With r2SCAN, we obtain for BiO5Tc [P2_12_12_1] a density ρ of 5.18 g/cc, an energy relative to the most stable decomposition products of -7 meV atom⁻¹ and a cohesive energy of 4.69 eV/atom.
With RPBE, we obtain for CaN2Ti [Cmc2_1] (remark: −0.43 eV and −0.31 eV on other faces) a DFT (RPBE) adsorption energy for H* of -0.11 eV.
With r2SCAN+rVV10, we obtain for the (100) facet of Ge6SbSc3Te12 [P-1] a surface energy γ of 0.33 J/m2.
With r2SCAN+rVV10, we obtain for the (10-16) facet of BaCs2 [P6_3/mmc] an E_vac − EF of 2.07 eV.
With r2SCAN, we obtain for the (01-12) facet of BaN3Zr2 [P-3m1] an E_vac − EF of 1.61 eV.
Calculations on the (010) facet of AcO4Ta [P2_1/c] with r2SCAN yield a surface energy γ of 0.60 J/m2.
Calculations on CuAu3 [Pm-3m] with r2SCAN yield a net spin moment of 0.00 μ_B/atom.
With r2SCAN+rVV10, we obtain for CdIn4MgS4Se4 [F-43m] an average volume per atom of 24.3 A^3/atom.
Calculations on Th2FeIr5B2 [P4/mbm] with r2SCAN (remark: the magnetic order is undecided) yield a site magnetic moment (max.) of 3.41 μB, a magnetization of 0.00 T, an absolute spin polarisation at the Fermi level of 0.00 % and a magnetic energy difference ΔE = E_other − EFM (lowest-energy other order) of -3 meV per magnetic atom.
With r2SCAN+rVV10, we obtain for AsGa3Te3 [R3m] a G of 27 GPa and a modulus of elasticity of 68 GPa.
With r2SCAN, we obtain for NaMgZnAlTe4 [I-4] a net spin moment of 0.00 μ_B/atom.
With r2SCAN, we obtain for CoGa4 [R-3m] (remark: another defect is cheaper) a lowest formation energy of an AB + BA antisite defect pair of 1.95 eV.
With r2SCAN, we obtain for the (310) facet of NNi3Sn [Pm-3m] (no spin) a surface energy γ of 0.78 J/m2.
Calculations on WO3 [Cc] with r2SCAN yield an average volume per atom of 16.9 A^3/atom. In experiments on WO3 (P21/c), the volume is 13.24 Å³/atom (diffraction).
Calculations on NiPtV [Imm2] with r2SCAN yield an average volume per atom of 12.8 A^3/atom.
With r2SCAN, we obtain for Be2Cl6Mg [Fdd2] a G of 6 GPa and a modulus of elasticity of 16 GPa.
With HSE06, we obtain for Mg2Te3Zn [Cmc2_1] a calculated bandgap of 2.95 eV.
Calculations on Sc6Hf4C8Bi [P21/m] with r2SCAN yield a net spin moment of 0.00 μ_B/atom.
Calculations on the (001) facet of H6MgS14Sc8Se2 [C2] with r2SCAN yield a surface energy γ of 0.38 J/m2.
With r2SCAN, we obtain for Lu2Mo3O12 [P-42_1m] an E_form of -2.69 eV/atom.
Calculations on the (110) facet of cubic BaO3Zr [Pm-3m] with r2SCAN yield an adsorption energy of intact H2 (r²SCAN) of -0.16 eV.
Calculations on the (112) facet of B2FeLu [Pnma] with r2SCAN yield a surface energy γ of 2.31 J/m2.
With G₀W₀@r2SCAN, we obtain for Al2F9In3 [P6_3/m] a quasi-particle gap from single-shot GW of 7.04 eV.
With HSE06, we obtain for Ca2PbSnTe4 [R-3m] a calculated bandgap of 1.73 eV.
With r2SCAN+rVV10, we obtain for Be8Se9 [C2] an average volume per atom of 17.7 A^3/atom.
Calculations on Cu2Ga5Ni [R-3m] with r2SCAN yield a net spin moment of 0.00 μ_B/atom.
Calculations on the (111) facet of Cu2PtZn [P4/mmm] with r2SCAN+rVV10 yield an E_vac − EF of 5.00 eV.
Calculations on Br32Ca16Cs15I16Rh [Cm] with r2SCAN0 (remark: the magnetic order is undecided) yield a site magnetic moment (max.) of 1.67 μB and a magnetization of 0.01 T.
Calculations on the (011) facet of CoNi3Te8 [Pmma] (no spin) with r2SCAN yield an E_vac − EF of 4.83 eV.
With the study of a defect (r2SCAN+rVV10, against HSE06's band edges, with one trapped carrier's self-interaction removed), we obtain for Sb-site Sn in CsSbSe2 [P-1] a dopant formation energy ΔEf at EF = E_VBM + Eg/2 of 0.40 eV.
With HSEsol, we obtain for As16BIn15 [I-43m] a density ρ of 5.75 g/cc and an energy relative to the most stable decomposition products of 44 meV atom⁻¹.
With HSEsol, we obtain for As12BeCd7P4Si7Sn [P1] a net spin moment of 0.00 μ_B/atom.